Computed values

DFT (r2SCAN) predicts that Sc3IrAg (Cmcm, No. 63) has a Sc 3d contribution to N(EF) in states per eV per Sc atom of 0.59, an Ir 5d contribution to N(EF) in states per eV per Ir atom of 0.24 and an Ag 4d contribution to N(EF) in states per eV per Ag atom of 0.081.

r²SCAN+rVV10 predicts that Na2PaTe3 (C2/m) has a theoretical min. direct gap of 0.88 eV.

DFT (r2SCAN) predicts that SrCaPtAg (Amm2, No. 38) has a second-order elastic constant C11 of 75.1 GPa, a second-order elastic constant C12 of 36.7 GPa, a second-order elastic constant C13 of 43.8 GPa, a second-order elastic constant C22 of 63.8 GPa, a second-order elastic constant C23 of 28.2 GPa and a second-order elastic constant C33 of 80.1 GPa.

r²SCAN+rVV10 predicts that La6Sb3As2P (C2/m, No. 12) has a shear modulus G of 38.5 GPa, a Young's modulus (Y) of 96.3 GPa, a Poisson ratio of 0.25, a mass per unit volume of 6.02 g cm⁻³, a bulk modulus under hydrostatic loading of 64.6 GPa and an AU of 1.1.

DFT (r2SCAN) predicts that CaLaCo4B4 (P4/mmm) has an absorptive part of the interband relative permittivity at 0.5 eV of 33, an absorptive part of the interband relative permittivity at 0.75 eV of 20, an absorptive part of the interband relative permittivity at 1 eV of 19, an absorptive part of the interband relative permittivity at 1.25 eV of 21, an absorptive part of the interband relative permittivity at 1.5 eV of 21 and an absorptive part of the interband relative permittivity at 2 eV of 13.

DFT (r2SCAN) predicts that Sc6CoSb2 (P-62m, No. 189) has a volume-normalized absorption cross section of a small nanosphere in water (400–700 nm) of 16 μm²/μm³ and a volume-normalized absorption cross section of a small nanosphere in water (700–1350 nm) of 6.0 μm²/μm³.

r²SCAN+rVV10 predicts that C10H12S4 (P-1, No. 2) has a second-order elastic constant C24 of 1.3 GPa, a second-order elastic constant C25 of 4.4 GPa, a second-order elastic constant C26 of -1.8 GPa, a second-order elastic constant C34 of 0.4 GPa, a second-order elastic constant C35 of 1.2 GPa and a second-order elastic constant C36 of 2.2 GPa.

r²SCAN+rVV10 gives RbBeTiSe3 (P2_1/m, No. 11) an absolute value of the nuclear quadrupole coupling constant of beryllium of 0.188 MHz, a highest Be NQR frequency of 0.095 MHz, a Vzz(Ti) of -1.93 ×10²¹ V/m², an electric field gradient asymmetry η at the titanium nucleus of 0.20, an absolute value of the nuclear quadrupole coupling constant of titanium of 11.5 MHz and a highest Ti NQR frequency of 2.46 MHz.

DFT (r2SCAN) predicts that Ca2Ag3Au2 (C2/m) has a second-order elastic constant C46 of 8.3 GPa.

DFT (r2SCAN) gives Ba2Pd6AlSn (C2/m, No. 12) a Ba 5d contribution to N(EF) in states per eV per Ba atom of 0.22, a Pd 4d contribution to N(EF) in states per eV per Pd atom of 0.17, an Al 3p contribution to N(EF) in states per eV per Al atom of 0.42, a Sn 5s contribution to N(EF) in states per eV per Sn atom of 0.038 and a Sn 5p contribution to N(EF) in states per eV per Sn atom of 0.70.

r²SCAN+rVV10 predicts that Rb3OI (P6_3/mmc, No. 194) has a mean Bader charge on rubidium atoms of 0.77 e, a mean Bader charge on oxygen atoms of -1.50 e and a mean Bader charge on iodine atoms of -0.82 e.

DFT (r2SCAN) predicts that ThCrB4 (Pbam, No. 55) has a mean atomic volume of 10.8 A^3/atom. In the lab, it shows a volume of 10.76 Å³/atom (diffraction).